compound	symmetry	system	method	remark	result	experimental value
MoPt	-	(001) film, about 10 Å thick ({10-10} on the underlying hexagonal axes), with Ag for the outermost Pt	DFT-PBE	-	density of states within about 0.2 eV of the Fermi energy 1.056 states/eV per atom	-
C2Si	P3m1	(11-20) slab, 7.4 Å thick layer	DFT-PBE	-	E_vac − EF 4.8 eV	-
SrCdSnH2	P3m1	-	RPBE	-	frequency of the lowest Γ-point optical mode (negative values denote imaginary frequencies) 69.65 cm-1	-
YTaO4	P21	-	DFT-PBEsol	-	calculated Eg 3.1 eV	YTaO4 (phase not stated): optical gap = 5.1 eV (undoped, absorption and luminescence spectra)
Sn2SiGeS8	-	2D slab	MACE-MPA-0 (machine-learned potential)	-	E_f -0.3 eV/atom	-
w-boron nitride	P6_3mc	(10-10) slab, 8.8 Å thick layer	DFT-PBEsol	-	surface energy γ 2.3 J/m²	-
MoRe3S4Te4	R3m	neutral rhenium interstitial, 48-atom cell, chemical potentials of the pure elements	DFT-PBEsol	-	energy of formation 4.0 eV	-
TiSiGe	F222	(110) slab, 8.4 Å thick layer	DFT-PBEsol	-	density of states within about 0.2 eV of the Fermi energy 0.568 states/eV per atom	-
As4P3I3	Cm	2D slab, 1L	RPBE+D3	doubtful	ionization potential (IP) 5.2 eV	-
SrAlGe	P-6m2	-	SevenNet-l3i5 (machine-learned potential)	-	volume per atom 26 Å3/atom	-
Mn2CuSn	Ama2	(100) slab, 6.4 Å thick layer	DFT-PBEsol	-	density of states within about 0.2 eV of the Fermi energy 0.829 states/eV per atom; spin polarisation in the vicinity of the Fermi level -6.05 %; maximum site-projected spin moment 3.165 Bohr magnetons	-
selenium monosulfide	C2	-	DFT (LDA)	-	volume per atom 21 Å3/atom	-
rock-salt TiC	Fm-3m	Hf substituting for Ti, 1 in 16	DFT-PBE	doubtful: it includes the strain energy of another functional's geometry	ΔE_sub 0.1 eV	-
HfTaNbC3	Imm2	(010) surface, 11.2 Å film	PET-OMAD-S (machine-learned potential)	-	surface energy γ 1.7 J/m²	-
Hf3Zr2S3Se7	P3m1	neutral Se-on-S antisite (site 3 of 3), 45-atom cell, from the pure elements	PET-OMat-S (machine-learned potential)	doubtful: it includes the strain energy of another functional's geometry	energy of formation 0.4 eV	-
Ga2NAs	P3m1	(11-20) slab, 3.6 Å thick layer	r²SCAN+rVV10	doubtful: it includes the strain energy of another functional's geometry	surface energy γ 0.3 J/m²	-
MoCrAl	I4mm	(110) slab, 6.5 Å thick layer	DFT-PBE	doubtful	E_vac − EF 4.9 eV	-
gallium arsenide	P6_3/mmc	-	rSCAN	-	density of states within about 0.4 eV of the Fermi energy 0.433 states/eV per atom	-
In2GaAsSb2	P3m1	-	DFT (r2SCAN)	-	calculated HOMO-LUMO energy gap ΔEHL 0.000 eV	-
Ba2SrCdGe4Si	Cm	neutral vacant germanium site (next to 1 Cd and 2 Ge), 27 atoms per supercell	DFT (r2SCAN)	-	calculated HOMO-LUMO energy gap ΔEHL 0.000 eV	-
niobium phosphide	P-6m2	neutral interstitial oxygen, niobium-rich, 36 atoms/cell	MACE-MPA-0 (machine-learned potential)	-	energy of formation -0.3 eV	-
CdGa4As4Se	R3m	(11-20) slab, 8.2 Å thick layer	DFT-PBE	-	ionization potential (IP) 5.1 eV	-
Bi2Te3	R-3m	sheet, 1 layer	PBE+D3	doubtful: it includes the strain energy of another functional's geometry	E_f -0.2 eV/atom	-
alpha-NaFeO2-type potassium bismuth sulfide	-	-	MACE-MPA-0 (machine-learned potential)	-	volume per atom 28 Å3/atom	volume = 27.18 Å³/atom (293 K, diffraction)
orthorhombic platinum silicide	Pnma	(100) slab, 11.2 Å thick layer	DFT-PBEsol	-	density of states within about 0.2 eV of the Fermi energy 0.274 states/eV per atom	-
LaCuSbO	P4/nmm	(100) slab, 8.2 Å thick layer	DFT-PBE	-	E_vac − EF 2.9 eV	-
silver bismuth sulfide	R-3m	-	DFT (LDA)	-	calculated Eg 0.2 eV	AgBiS2 (alloy, Fm-3m): band gap = 0.79 eV (photothermal deflection spectroscopy)
MoSeTe	P63mc	sheet, 2 layers	HSE06@PBE	doubtful	electron affinity χ 3.1 eV	-
Fe3Ni2	I4/mmm	(110) surface, 5.3 Å film	DFT-PBE	-	density of states within about 0.2 eV of the Fermi energy 1.069 states/eV per atom; spin polarisation in the vicinity of the Fermi level -68.46 %; maximum site-projected spin moment 2.969 Bohr magnetons	-
L11 PtCu	R-3m	(10-10) surface, 5.5 Å film	DFT-PBE	-	E_vac − EF 5.1 eV	-
Li2RhGa	F-43m	(110) slab, 4.2 Å thick layer	DFT (r2SCAN)	-	density of states within about 0.2 eV of the Fermi energy 0.416 states/eV per atom	-
InGaS3	R3c	-	HSE06@PBE	-	calculated Eg^dir 1.437 eV	InGaS3 (P61): band gap = 2.73 eV (imaging spectroscopic ellipsometry)